Simulation summary

triclinic intermetallic FeCo4Ni7 (space group P-1); r²SCAN; volume 11 Å³/atom
tetragonal Ag2HgO2 (silver mercury oxide) (space group P4_32_12); HSE06; calculated least direct gap 1.46 eV; calculated band gap with spin-orbit coupling 1.45 eV; density 8.61 g/cm³; energy above competing phases 9 meV/atom
monoclinic Fe1 Li4 O7 Si2 (space group Cc); derived from displacements and Berry phases for the dielectric response (r2SCAN+U); mean frequency of the polar vibrations 305 cm⁻¹
MnB (space group Cmcm); r²SCAN; magnetic moment 1.0 μB/atom [experiment: saturation moment per atom = 0.77 μB (10 K, vibrating-sample magnetometry)]
tetragonal intermetallic Na3Cd5 (space group I-4m2); r2SCAN+rVV10; shear modulus 15 GPa; Young's modulus 40 GPa
tetragonal intermetallic FeAl5 (space group I4/mcm); r²SCAN; largest atomic moment 1.28 μB; magnetisation 0.00 T; size of the spin polarisation at Fermi level 0.00 %; lead of parallel spins over the best other order -8 meV per magnetic atom
orthorhombic magnesium tetraboride (space group Pnma); Boltzmann equation in r2SCAN; share of the lattice thermal conductivity that is tunnelling between modes at 300 K by the Boltzmann equation in r2SCAN 4.35 %; ratio of the best direction's lattice thermal conductivity to the worst's at 300 K by the Boltzmann equation in r2SCAN 1.68; lattice thermal conductivity in its worst direction at 300 K by the Boltzmann equation in r2SCAN 10.03 W/(m K); mean width of the phonons, as a share of their frequency, at 300 K by the Boltzmann equation in r2SCAN 1.12 %; mean lattice thermal conductivity at 300 K by the Boltzmann equation in r2SCAN 12.98 W/(m K)
rhombohedral molybdenum diboride; r²SCAN; phonon-limited resistivity at 300 K along the best direction in r2SCAN, with any correction for spin-orbit coupling 6.47 μΩ cm
Li2Cd5O5 (space group Amm2); r²SCAN; density 6.06 g/cm³; energy above competing phases 72 meV/atom; cohesive energy 3.15 eV/atom; states at Fermi level 0.05 per eV per atom
tetragonal ZnScGaO4 (zinc scandium gallium oxide) (space group P4_122); r2SCAN, at 300 K with vibrations; volume at 300 K with vibrations by r2SCAN 11.19 Å³ per atom
Gd2W2O9 (space group P21/c); r²SCAN (remark: the magnetic order is undecided); magnetic moment 0.0 μB/atom
tetragonal Au4Si (gold silicide) (space group I-42m); r²SCAN; density 15.03 g/cm³; energy above competing phases -15 meV/atom; cohesive energy 3.69 eV/atom; states at Fermi level 0.10 per eV per atom
rhombohedral Dy3CrO6 (dysprosium chromium oxide) (space group R-3); r2SCAN+U; shear modulus 67 GPa; Young's modulus 177 GPa
tetragonal intermetallic LaScCd (space group P4/nmm); r²SCAN; density 5.58 g/cm³; energy above competing phases 48 meV/atom; states at Fermi level 0.83 per eV per atom
monoclinic AgZnGaSe3 (silver zinc gallium selenide) (space group Cm); r²SCAN; density 5.49 g/cm³; energy above competing phases 21 meV/atom; cohesive energy 3.08 eV/atom
chromium vanadate-III; derived from Berry phases for the Born charges (r2SCAN+U); largest principal Born charge of V 4.81 e